With GGA-PBEsol, we obtain for Hf₂CSi [P6₃/mmc, hexagonal] a density of states within about 0.4 eV of the Fermi energy of 0.338 states/eV per atom.

With PBEsol+SOC, we obtain for gamma′-trinickel aluminide a density of states within about 0.4 eV of the Fermi energy of 0.978 states/eV per atom, a largest local spin magnetic moment μ_spin of 0.237 Bohr magnetons and a highest atom-resolved orbital moment m_L in absolute value of 0.015 Bohr magnetons. When it is measured, the ordered moment is 0.075 μB (cubic Cu3Au type (L1_2), for Ni, magnetisation).

Calculations on Zr substituting for Sc in La₃ScZn₄ [P4/mmm, tetragonal] (1-in-4 replacement) with r2SCAN+SOC yield a density of states within about 0.4 eV of the Fermi energy of 0.921 states/eV per atom.

Calculations on a neutral Ga-on-Ag antisite defect in LaAu₄AgGa₂ [R3̄m, rhombohedral] (32 atoms/cell) with SOGGA11 yield a density of states within about 0.4 eV of the Fermi energy of 0.378 states/eV per atom.

Calculations on Sn substituting for Ga in YPdGa₂ [Cmcm, orthorhombic] (1-in-16 replacement) with GGA-PBEsol yield a density of states within about 0.4 eV of the Fermi energy of 0.391 states/eV per atom.

Calculations on a neutral vacancy on the W sublattice (site 1 of 2) in TiNbW₂N₄ [Pmm2, orthorhombic] (32 atoms/cell) with DFT-LDA yield a density of states within about 0.4 eV of the Fermi energy of 0.323 states/eV per atom.

Calculations on a neutral Ru-on-Pt antisite defect in RuCo₂PtAl₄ [R3̄m, rhombohedral] (32 atoms/cell) with optB88-vdW yield a density of states within about 0.4 eV of the Fermi energy of 0.323 states/eV per atom.

Calculations on a neutral vacancy on the Cu sublattice (site 3 of 3) in RuCu₃Al₆ [P3m1, trigonal] (30 atoms/cell) with SCAN yield a density of states within about 0.4 eV of the Fermi energy of 0.243 states/eV per atom.

With HSE, we obtain for Sn substituting for Sb in TiNiSb [F4̄3m, cubic] (1-in-8 replacement) a density of states within about 0.4 eV of the Fermi energy of 0.621 states/eV per atom.

With rMS-RPBEl, we obtain for In substituting for Ga (5-fold site) in LaGa₆ [P4/nbm, tetragonal] (1-in-24 replacement) a density of states within about 0.4 eV of the Fermi energy of 0.249 states/eV per atom.

With HISS, we obtain for Ti₆N [P3̄1m, trigonal] a density of states within about 0.4 eV of the Fermi energy of 0.433 states/eV per atom.

Calculations on CaIr₄Zn₈ [I4/mmm, tetragonal] with GGA-PBEsol yield a density of states within about 0.4 eV of the Fermi energy of 0.394 states/eV per atom, a Voigt–Reuss–Hill shear modulus of 62.86 GPa, a Young's modulus (Voigt–Reuss–Hill average) of 163.4 GPa, an elastic modulus C11 of 250.0 GPa, an elastic modulus C12 of 40.11 GPa and an elastic modulus C13 of 94.24 GPa.